First-principles data

As measured, Ca2MgSi2O7 (P-421m) has a volume of 12.81 Å³/atom (300 K, diffraction).
Task: estimate the AFQMC result for Ca2MgSi2O7 (space group P-421m) (on the r2SCAN structure) (remark: in a supercell of 24 atoms, carried to the infinite crystal by the RPA).
Answer: V/N 13 Å3/atom

When Cs4PbBr6 (R-3c) is measured, the volume is 42.84 Å³/atom (diffraction).
Task: estimate the HSE06+D3 result for zero-dimensional perovskite Cs4PbBr6 (space group R-3c).
Answer: V/N 41 Å3/atom

Task: estimate the r2SCAN+D4 result for Fe2P-type Pd2Ge.
Answer: V/N 15 Å3/atom

Task: estimate the r2SCAN0 result for rock salt ThC.
Answer: V/N 19 Å3/atom

Experiment gives YH2 (Fm-3m) a volume of 12.02 Å³/atom (diffraction).
Q: What does PBE0 give for delta-YH2 (space group Fm-3m, cubic)?
A: The V/N is 12 Å3/atom.

In the lab, HgIn2Te4 (I-4) shows a volume of 33.81 Å³/atom (diffraction).
Task: estimate the SCAN result for defect chalcopyrite HgIn2Te4 (space group I-4, tetragonal).
Answer: V/N 35 Å3/atom

When Mg2Si (Fm-3m) is measured, the volume is 21.22 Å³/atom (diffraction).
Task: estimate the PBEsol, at 300 K with vibrations, on the crystal relaxed again in that result for antifluorite Mg2Si.
Answer: V/N 21 Å3/atom

In experiments on Ga4 Se7 Sn1 (Pc), the volume is 26.25 Å³/atom (293 K, diffraction).
Task: estimate the OFR2 result for Ga4 Se7 Sn1 (space group Pc, monoclinic).
Answer: V/N 26 Å3/atom

Task: estimate the r2SCAN+rVV10 result for B3 BeTe.
Answer: V/N 22 Å3/atom

Experimentally, Cu1 In3 K2 Se6 (C2/c) has a volume of 28.88 Å³/atom (293 K, diffraction).
Q: What does AM05 give for Cu1 In3 K2 Se6 (space group C2/c, monoclinic)?
A: The V/N is 30 Å3/atom.

In the lab, NaBr (Fm-3m) shows a volume of 26.64 Å³/atom (diffraction).
Task: estimate the revPBE result for rock-salt NaBr (space group Fm-3m).
Answer: V/N 29 Å3/atom

As measured, YS (Fm-3m) has a volume of 20.65 Å³/atom (diffraction).
Q: What does vdW-DF-cx give for B1 YS?
A: The V/N is 21 Å3/atom.